[r2SCANh] LuHfSbO6 (P2/c): volume per atom = 12 Å³ per atom
[r2SCAN+U] rhombohedral NiNaF6 (No. 148): net magnetic moment μ = 0.1 μB/atom
[r2SCAN] tetragonal PdMnTi (No. 129): maximum local magnetic moment = 3.91 Bohr magnetons, saturation magnetic polarisation Js = 0.00 T, absolute spin polarisation at the Fermi level = 0.0 %, E(lowest non-FM order) − E(FM) = -247 meV per magnetic atom
[PET-OMat, quasi-harmonic to first order, on a structure that the potential relaxed and DFT didn't] cubic VCu4SCl6 (No. 216): αL (directional avg., 300 K, ML potential) = 9.8 ppm/°C, linear thermal expansivity α averaged over 300–1000 K with a machine-learned force field = 10.8 ppm/°C, thermodynamic Grüneisen parameter at 300 K computed with a machine-learned interatomic potential = 0.77, thermal pressure coefficient at 300 K from a machine-learning potential = 1.30 MPa/K, a-axis CTE at 300 K (MLIP) = 9.8 ppm/°C, coefficient of thermal expansion in the b direction at 300 K calculated with a machine learning interatomic potential = 9.8 ppm/°C
[PBE] trigonal LuScB2O6 (No. 163): ρ = 5.12 g/cm^3, E_hull (compound itself excluded from the hull) = 8 meV atom⁻¹, cohesive energy per atom = 6.98 eV per atom
[r2SCAN+D4] hexagonal WTeSe (No. 186): ρ = 9.33 g/cm^3, E_hull (compound itself excluded from the hull) = 45 meV atom⁻¹
[HSE06] orthorhombic WICl2 (No. 38): calculated electronic band gap = 2.4 eV
[r2SCAN] trigonal CoSbS (No. 156): ρ = 5.82 g/cm^3, E_hull (compound itself excluded from the hull) = 254 meV atom⁻¹, cohesive energy per atom = 3.52 eV per atom, density of states at the Fermi level = 0.35 per eV per atom [experimental value: CoSbS (pararammelsbergite type, Pbca): density 6.97 g/cm³ (298 K, ordered, X-ray density)]
[PBEsol, at the excited state's structure] orthorhombic AlLuO3 (No. 62): depth of the Ce³⁺ 5d level below the conduction band minimum = 0.95 eV
[r2SCAN] orthorhombic Ga2Cs2GeAs4 (No. 72): volume per atom = 30 Å³ per atom
[r2SCAN] triclinic Zr3Y4O12 (No. 2): ρ = 5.41 g/cm^3, cohesive energy per atom = 7.40 eV per atom
[r2SCAN+U] orthorhombic MnCuSr2O5 (No. 47): ρ = 5.66 g/cm^3, E_hull (compound itself excluded from the hull) = 33 meV atom⁻¹, density of states at the Fermi level = 0.03 per eV per atom
[r2SCAN] RbTiF4 (Imma): E_form = -3.5 eV per atom
[PBEsol+DMFT at 600 K, paramagnetic] SrRhO3 (Pm-3m), double counting: following, kelvin: 600: gap in the paramagnetic DMFT spectral function = 0.0 eV, DMFT mass enhancement 1/Z = 1.5, Sommerfeld coefficient γ per formula unit from DMFT = 18.2 mJ/(mol K²), largest persistent on-site moment along one axis in the paramagnetic DMFT solution = 0.5 Bohr magnetons, largest single-axis instantaneous local moment from dynamical mean-field theory = 1.37 Bohr magnetons
[r2SCAN] rhombohedral Ga2IrNi4Li3 (No. 166): net magnetic moment μ = 0.0 μB/atom
[r2SCAN] tetragonal TaBaN2 (No. 129): ρ = 8.39 g/cm^3, cohesive energy per atom = 6.07 eV per atom, density of states at the Fermi level = 0.56 per eV per atom
[rev-vdW-DF2] trigonal TiZrBr (No. 164): ρ = 5.58 g/cm^3, E_hull (compound itself excluded from the hull) = 169 meV atom⁻¹, density of states at the Fermi level = 1.06 per eV per atom
[r2SCAN+rVV10] tetragonal Y2O2Te (No. 139): ρ = 5.91 g/cm^3, E_hull (compound itself excluded from the hull) = -128 meV atom⁻¹, cohesive energy per atom = 6.68 eV per atom
[HSE06] Ba2HfSiO6 (Fm-3m): calculated electronic band gap = 5.8 eV
[HSE06] orthorhombic Be2ZnN2 (No. 38): net magnetic moment μ = 0.0 μB/atom
[r2SCAN] hexagonal CrCuSe2 (No. 186): E_form = -0.6 eV per atom
[r2SCAN+U] monoclinic SnNa2F6 (No. 12), nonmagnetic calculation: volume per atom = 19 Å³ per atom
[r2SCAN] monoclinic SrBeO4H4 (No. 4): volume per atom = 9 Å³ per atom [experimental value: SrBeO4H4 (I41/acd): volume 9.79 Å³/atom (293 K, diffraction)]
[r2SCAN] hexagonal BeNi4Sc (No. 191): E_form = -0.4 eV per atom